DFT results

GeSi6 (space group P1, no. 1), Sn dopant on a Ge site (site 1 of 2), 1/4 substitution by HSE06 => theoretical maximum bandgap in the neighbourhood of the Fermi energy 1.107 eV, theoretical energy gap between occupied and unoccupied states 1.107 eV
2H-tungsten diselenide, (0001) biaxial strain, ε∥ = +0.8% by MS2 => theoretical maximum bandgap in the neighbourhood of the Fermi energy 0.940 eV, theoretical energy gap between occupied and unoccupied states 0.940 eV; vs measured: unstrained WSe2 (2H, P63/mmc): band gap 1.2 eV (bulk, indirect)
HfZrSe4, neutral Hf-on-Zr antisite in a sheet, 24-atom cell by HSE03 => theoretical maximum bandgap in the neighbourhood of the Fermi energy 1.171 eV, theoretical energy gap between occupied and unoccupied states 1.171 eV
SSeZn2 (space group P-4m2, no. 115), neutral Se-site vacancy, 32-atom supercell by HSE06@PBE => theoretical maximum bandgap in the neighbourhood of the Fermi energy 2.566 eV, theoretical energy gap between occupied and unoccupied states 2.566 eV
HfSe2, Pt substituting for Hf in a sheet, 1 in 12 by PBE => theoretical maximum bandgap in the neighbourhood of the Fermi energy 0.490 eV, theoretical energy gap between occupied and unoccupied states 0.490 eV
S3SeSnZr (space group P3m1, no. 156) by B3LYP => theoretical maximum bandgap in the neighbourhood of the Fermi energy 1.615 eV, theoretical energy gap between occupied and unoccupied states 1.615 eV
Mg2ZnO3 (space group P3m1), Al substituting for Mg (site 3 of 4), 8.33% Al by PBEsol => theoretical maximum bandgap in the neighbourhood of the Fermi energy 1.556 eV, theoretical energy gap between occupied and unoccupied states 0.000 eV
sodium hydroxide (space group Pbcm, no. 57), neutral O-site vacancy, 24-atom supercell by r²SCAN => theoretical maximum bandgap in the neighbourhood of the Fermi energy 4.587 eV, theoretical energy gap between occupied and unoccupied states 4.587 eV
copper zinc tin sulfide (space group I-4, no. 82), neutral Sn-site vacancy, 32-atom supercell by r²SCAN => theoretical maximum bandgap in the neighbourhood of the Fermi energy 0.559 eV, theoretical energy gap between occupied and unoccupied states 0.000 eV
Al3P2Sb (space group Cc, no. 9), neutral Sb-on-Al antisite (site 1 of 3), 36-atom supercell by HSEsol => theoretical maximum bandgap in the neighbourhood of the Fermi energy 0.664 eV, theoretical energy gap between occupied and unoccupied states 0.326 eV
Pb4S5Sn (space group Immm, no. 71), neutral Pb-site vacancy (site 2 of 2), 30-atom supercell by HSE06 => theoretical maximum bandgap in the neighbourhood of the Fermi energy 1.009 eV, theoretical energy gap between occupied and unoccupied states 1.009 eV; vs measured: undoped Pb0.8Sn0.2S (alloy, Pnma): band gap 1.22 eV (295 K, diffuse reflectance)
Cs2ReCl6 (space group Fm-3m), W substituting for Re, 1 in 4 by PBEsol => theoretical maximum bandgap in the neighbourhood of the Fermi energy 0.719 eV, theoretical energy gap between occupied and unoccupied states 0.000 eV
As4CdMgSi2 (space group I-4, no. 82) by PBEsol => theoretical maximum bandgap in the neighbourhood of the Fermi energy 1.119 eV, theoretical energy gap between occupied and unoccupied states 1.119 eV
GeN8Si5 (space group Pm, no. 6), neutral N-site vacancy (site 5 of 8), 28-atom supercell by PBEsol (remark: doubtful) => theoretical maximum bandgap in the neighbourhood of the Fermi energy 1.024 eV
table salt, neutral Cu interstitial defect, 32-atom supercell by LDA => theoretical maximum bandgap in the neighbourhood of the Fermi energy 2.798 eV, theoretical energy gap between occupied and unoccupied states 0.000 eV; vs measured: undoped NaCl (Fm-3m): band gap 9.0 eV
B2NP (space group R3m, no. 160), neutral B-on-P antisite, 52-atom supercell by mBJ => theoretical maximum bandgap in the neighbourhood of the Fermi energy 0.852 eV, theoretical energy gap between occupied and unoccupied states 0.000 eV